First-principles data

compound  symmetry  system  method  remark  result  experimental value
tetragonal GaCuY$_{2}$  P4/mmm, tetragonal  -  DFT (PBEsol)  -  density of states within about 0.2 eV of the Fermi energy 0.730 states/eV per atom; mean Fermi velocity ⟨v$_{F}$⟩ 3.367 10⁵ m/s; isotropic shear modulus μ (Hill approximation) 37.75 GPa; isotropic Young's modulus in the Voigt–Reuss–Hill (VRH) scheme 96.83 GPa; C$_{11}$ 111.5 GPa; C$_{12}$ 50.85 GPa  -
Sr2IrH5  I4mm  +3.6% uniaxial strain along [001]  DFT (r2SCAN)  -  min. optical phonon freq. at Γ (imag. as negative) 110.9 cm-1  -
monoclinic ordered Ca$_{2}$Mg$_{0.5}$Zn$_{0.5}$O$_{3}$  C2/m, monoclinic  -  DFT (LDA)  -  computed bandgap 3.53 eV  -
Ti2ZrVGe2  P-4m2  -0.5% biaxial strain in the (001) plane  HSEsol  -  density of states within about 0.2 eV of the Fermi energy 0.631 states/eV per atom  -
trigonal BaSi$_{2}$  P$\bar{3}$m1, trigonal  sheared by +3.6% between the [0001] and [1$\bar{1}$00] axes  DFT (LDA)  -  computed bandgap 0.00 eV  unstrained BaSi2 (phase not stated): band gap = 1.3 eV (approximate value)
NbVMo2  Imm2  -  DFT (PBEsol)  -  room-temperature resistivity 6.7 micro-ohm cm  -
Pt2SO  Fmmm  -  PET-OMAD-S (machine-learned potential)  -  V/N 15.2 Å3/atom  -
rhombohedral SnPd$_{3}$  R$\bar{3}$m, rhombohedral  -  DFT (r2SCAN)  -  V/N 16.0 Å3/atom  SnPd3 (Pm-3m): volume = 15.61 Å³/atom (diffraction)
monoclinic TlKRb$_{2}$I$_{4}$  P2/m, monoclinic  +1.2% uniaxial strain parallel to [100]  DFT (r2SCAN)  -  V/N 47.5 Å3/atom  -
trigonal MgAuLaSb$_{2}$  P3m1, trigonal  -  hybrid DFT (HSE06)  -  incompressibility 53 GPa  -
rhombohedral MgGeN$_{2}$  R$\bar{3}$m, rhombohedral  -  PBEsol+D3  -  C$_{13}$ 47.11 GPa; C$_{33}$ 431.1 GPa; C$_{44}$ 139.1 GPa; Poisson's ratio (Hill) 0.174; longitudinal sound velocity v$_{l}$ (polycrystalline) 8.601 km s⁻¹; transverse elastic wave velocity in the polycrystal 5.402 km s⁻¹  -
rhombohedral ordered MgS$_{0.2}$Se$_{0.8}$  R3m, rhombohedral  -  hybrid DFT (HSE06)  -  theoretical density 3.044 g/cc; mean nearest-neighbor separation 2.536 Å; unit cell dimension a 4.167 Å; c lattice constant 51.09 Å; mean bond length between the Mg site and its 4 nearest neighbours 2.553 Å  -
MgZn5S4Se2  P3m1  -1% biaxial strain in the (0001) plane  DFT (r2SCAN)  -  min. optical phonon freq. at Γ (imag. as negative) 35.45 cm-1; average electronic part of the relative permittivity 5.387; isotropically averaged refractive index n(λ → ∞) 2.321; optical anisotropy Δn (n$_{e}$ − n$_{o}$) 0.010  -
tetragonal NiTi$_{2}$H$_{2}$  I4/mmm, tetragonal  -  PET-OMat-S (machine-learned potential)  -  E$_{f}$ -0.43 eV/atom  -
cubic PtCo$_{3}$  Pm$\bar{3}$m, cubic  -  DFT (PBEsol)  -  C$_{12}$ 192.7 GPa; C$_{44}$ 164.7 GPa; largest single-site spin moment (m$_{max}$) 1.770 μB; Poisson's ratio (Hill) 0.293; longitudinal sound velocity v$_{l}$ (polycrystalline) 5.429 km s⁻¹; transverse elastic wave velocity in the polycrystal 2.938 km s⁻¹  -
orthorhombic CuIrTa  Imm2, orthorhombic  -  optB86b-vdW  doubtful: it includes the strain energy of another functional's geometry  E$_{f}$ -0.35 eV/atom  -